Calculated properties

- spinel Y2MgTe4: r2SCAN, at 300 K with vibrations equilibrium volume at room temperature (r2SCAN + phonons) 35.52 Å³ per atom
- tetragonal Pd3Cu13 (space group P4/mmm): r2SCAN, at 300 K with vibrations equilibrium volume at room temperature (r2SCAN + phonons) 12.33 Å³ per atom
- monoclinic CrFeSi2 (space group P2_1): r2SCAN, at 300 K with vibrations equilibrium volume at room temperature (r2SCAN + phonons) 11.75 Å³ per atom
- Gd3YO6 (space group R-3): r2SCAN, at 300 K with vibrations equilibrium volume at room temperature (r2SCAN + phonons) 15.72 Å³ per atom
- triclinic Cs2Li2SiO4 (space group P-1): r2SCAN, at 300 K with vibrations equilibrium volume at room temperature (r2SCAN + phonons) 16.31 Å³ per atom
- orthorhombic CaNi2Al (space group Pmma): r2SCAN, at 300 K with vibrations equilibrium volume at room temperature (r2SCAN + phonons) 17.05 Å³ per atom
- monoclinic Fe2Ni3 (space group C2/m): r2SCAN, at 300 K with vibrations equilibrium volume at room temperature (r2SCAN + phonons) 11.22 Å³ per atom
- tetragonal Hf2ZrGe2 (space group P4/mbm): r2SCAN, at 300 K with vibrations equilibrium volume at room temperature (r2SCAN + phonons) 19.15 Å³ per atom
- hexagonal HfZr7 (space group P-6m2): r2SCAN, at 300 K with vibrations equilibrium volume at room temperature (r2SCAN + phonons) 23.52 Å³ per atom
- orthorhombic PdSi: r2SCAN, at 300 K with vibrations equilibrium volume at room temperature (r2SCAN + phonons) 14.93 Å³ per atom [experimental value: volume 14.51 Å³/atom (diffraction)]
- rhombohedral BaGe7P12 (space group R-3): r2SCAN+rVV10, at 300 K with vibrations equilibrium volume at room temperature (r2SCAN + phonons) 21.68 Å³ per atom
- cubic Co3NiSi8 (space group Pm-3m): r2SCAN, at 300 K with vibrations equilibrium volume at room temperature (r2SCAN + phonons) 12.70 Å³ per atom
- tetragonal Pm2Ag (space group P4/mmm): r2SCAN, at 300 K with vibrations equilibrium volume at room temperature (r2SCAN + phonons) 29.03 Å³ per atom
- hexagonal Ti4MoC5 (space group P6_3/mmc): r2SCAN, at 300 K with vibrations equilibrium volume at room temperature (r2SCAN + phonons) 10.21 Å³ per atom
- ε-NiIn (space group P6/mmm): r2SCAN, at 300 K with vibrations equilibrium volume at room temperature (r2SCAN + phonons) 17.22 Å³ per atom
- tetragonal SmFe2Ge2 (space group I4/mmm): r2SCAN, at 300 K with vibrations equilibrium volume at room temperature (r2SCAN + phonons) 17.39 Å³ per atom
- MnGa2Se4 (space group I-42m): r2SCAN, at 300 K with vibrations equilibrium volume at room temperature (r2SCAN + phonons) 25.16 Å³ per atom [experimental value: MnGa2Se4 (I-4): volume 24.76 Å³/atom (diffraction)]
- orthorhombic Sc3Ni4Ge2Si2 (space group Immm): r2SCAN, at 300 K with vibrations equilibrium volume at room temperature (r2SCAN + phonons) 14.60 Å³ per atom
- B2 TaMo: r2SCAN, at 300 K with vibrations equilibrium volume at room temperature (r2SCAN + phonons) 16.71 Å³ per atom
- tetragonal Hf4NbN5 (space group I4/m): r2SCAN, at 300 K with vibrations equilibrium volume at room temperature (r2SCAN + phonons) 11.55 Å³ per atom
- triclinic CeHf3O8 (space group P1): r2SCAN, at 300 K with vibrations equilibrium volume at room temperature (r2SCAN + phonons) 11.92 Å³ per atom
- monoclinic MgNi3P2 (space group C2/m): r2SCAN, at 300 K with vibrations equilibrium volume at room temperature (r2SCAN + phonons) 12.64 Å³ per atom
- Fe3Co4Al (space group P4/mmm): r2SCAN, at 300 K with vibrations equilibrium volume at room temperature (r2SCAN + phonons) 11.55 Å³ per atom
- Y2CdN (space group Cmcm): r2SCAN, at 300 K with vibrations equilibrium volume at room temperature (r2SCAN + phonons) 20.43 Å³ per atom